Calculated properties

H3NaZn (space group Pm-3m, no. 221)
functional: GGA-PBEsol
average volume per atom: 10 A^3/atom

AsGa3Sb2 (space group Imm2, no. 44)
functional: LDA
average volume per atom: 26 A^3/atom

ordered Hf0.5Zr0.5Si2 (space group F222, no. 22)
functional: SevenNet-l3i5 (machine-learned potential)
average volume per atom: 16 A^3/atom

Ti2CN (space group Pmmn)
functional: GGA-PBEsol
average volume per atom: 10 A^3/atom

ZrSn2S4Se2 (space group Cm)
functional: r²SCAN+D3(BJ)
average volume per atom: 24 A^3/atom

bcc Fe (space group Im-3m)
functional: MACE-MPA-0 (machine-learned potential)
average volume per atom: 12 A^3/atom
measured: volume 11.64 Å³/atom (10 K, diffraction)

AgLi (space group R-3m, no. 166)
functional: LDA
average volume per atom: 14 A^3/atom
measured: AgLi (Pm-3m): volume 15.90 Å³/atom (diffraction)

rock-salt lanthanum monoarsenide (space group Fm-3m, no. 225)
functional: RPBE
average volume per atom: 31 A^3/atom
measured: volume 29.09 Å³/atom (diffraction)

Al3As2Ga3PSb3 (space group P31m, no. 157)
functional: PBE+D3(BJ)
average volume per atom: 25 A^3/atom

ordered Zr0.5Ti0.5N (space group P4/mmm, no. 123)
functional: GGA-PBEsol
average volume per atom: 11 A^3/atom

ordered Ca3AsI0.5ClBr1.5 (space group Pmm2, no. 25)
functional: GGA-PBEsol
average volume per atom: 29 A^3/atom

L12 TaCo3 (space group Pm-3m)
functional: GGA-PBEsol
average volume per atom: 12 A^3/atom
measured: volume 12.36 Å³/atom (diffraction)